Computed values

Calculations on ZrPt2Ni (space group P4/mmm) with EAM (force field) (remark: doubtful: it relaxed to a cell whose proportions differ from the given one's by over 8%) yield an average volume per atom of 15.7 Å^3/atom. With PBEsol, we obtain for Ga2NP (space group Pmm2) an average volume per atom of 15.3 Å^3/atom. Calculations on BaSr3SbBr5 (space group Imm2) (-2.4% (010) biaxial strain) with BEEF-vdW yield an average volume per atom of 38.2 Å^3/atom. Calculations on SrTiSi2O7 (space group Cmcm) with PBEsol yield an average volume per atom of 12.4 Å^3/atom. With HSE06, we obtain for Ba4AsBr4Cl (space group Immm) an average volume per atom of 39.8 Å^3/atom. With PBEsol, we obtain for Rb2TiCl4Br2 (space group I4/mmm) (+2.4% (001) biaxial strain) an average volume per atom of 29.2 Å^3/atom. Calculations on BaRuCuGe2 (space group I-4m2) with revTPSS yield an average volume per atom of 20.7 Å^3/atom. Calculations on NOCl (space group P21/c) (at 6 GPa) with rVV10 yield an average volume per atom of 14.9 Å^3/atom. Calculations on Te2Se (space group P63mc) (under 1.5 GPa pressure) with BEEF-vdW yield an average volume per atom of 30.5 Å^3/atom. Calculations on PbCl4 (space group C2/c) with MACE-MPA-0+D3(BJ) (machine-learned potential) yield an average volume per atom of 30.3 Å^3/atom. In the lab, PbCl4 (C2/c) shows a volume of 30.40 Å³/atom (150 K, diffraction). With GFN1-xTB (tight binding), we obtain for Rh (space group R-3m) an average volume per atom of 14.3 Å^3/atom. As measured, Rh (Fm-3m) has a volume of 13.75 Å³/atom (diffraction). With PBEsol, we obtain for LaTi2Si2N (space group I4/mmm) an average volume per atom of 17.0 Å^3/atom. Calculations on SrCa2Se3 (space group P-3m1) with LDA yield an average volume per atom of 25.8 Å^3/atom. With r2SCAN, we obtain for Mg3Hg2ZnS6 (space group P3m1) an average volume per atom of 23.3 Å^3/atom. With HSEsol, we obtain for WRuRhPt (space group Pmmm) an average volume per atom of 13.9 Å^3/atom. Calculations on TiAgAl (space group P63/mmc) with HISS yield an average volume per atom of 16.5 Å^3/atom. Calculations on LaNiSb (space group P63/mmc) with PET-OMat-S (machine-learned potential) yield an average volume per atom of 23.8 Å^3/atom. With PBEsol, we obtain for La3CoAl3Si2 (space group P-62m) an average volume per atom of 20.8 Å^3/atom. Calculations on Hg2Te2SeS3 (space group Cm) with MACE-MPA-0+D3(BJ) (machine-learned potential) (remark: doubtful: it relaxed to a cell whose proportions differ from the given one's by over 8%) yield an average volume per atom of 25.5 Å^3/atom. With SevenNet-l3i5 (machine-learned potential), we obtain for NiAuSn4 (space group P4/mmm) an average volume per atom of 23.7 Å^3/atom. With optB88-vdW, we obtain for In2Ga3BN6 (space group Pmm2) an average volume per atom of 12.1 Å^3/atom. With WC, we obtain for RbKLiBi (space group P21/m) an average volume per atom of 38.4 Å^3/atom. Calculations on C15 NbCo2 (+2% strain applied along the [111] axis) with SevenNet-0 (machine-learned potential) yield an average volume per atom of 12.9 Å^3/atom. Experiment gives unstrained NbCo2 (Fd-3m) a volume of 12.95 Å³/atom (diffraction). Calculations on LaScCN2O2 (space group P3m1) with SevenNet-l3i5 (machine-learned potential) yield an average volume per atom of 14.3 Å^3/atom. Calculations on CrRh4CuGa2 (space group P4/mmm) (at 5 GPa) with r2SCAN yield an average volume per atom of 13.0 Å^3/atom. With LDA, we obtain for Mo3Rh (space group Fm-3m) an average volume per atom of 14.8 Å^3/atom. With r2SCAN+D3(BJ), we obtain for HfSSe (space group P3m1) an average volume per atom of 23.8 Å^3/atom. With r2SCANh, we obtain for AgInTe2O8 (space group C2/m) (-1.5% biaxial strain in the (001) plane) an average volume per atom of 15.6 Å^3/atom. With PBEsol, we obtain for Si3Ge2Sn (space group P3m1) (-1.6% strain applied along the [0001] axis) an average volume per atom of 22.8 Å^3/atom. Calculations on argutite (GeO2) with LDA yield an average volume per atom of 9.2 Å^3/atom. As measured, GeO2 (P42/mnm) has a volume of 9.20 Å³/atom (diffraction). Calculations on AuSnSb2 (space group Cmmm) (under 2 GPa pressure) with PBEsol yield an average volume per atom of 24.6 Å^3/atom. Calculations on In2AlP2As (space group P3m1) (-0.5% (0001) biaxial strain) with PET-OMat-S (machine-learned potential) yield an average volume per atom of 25.2 Å^3/atom.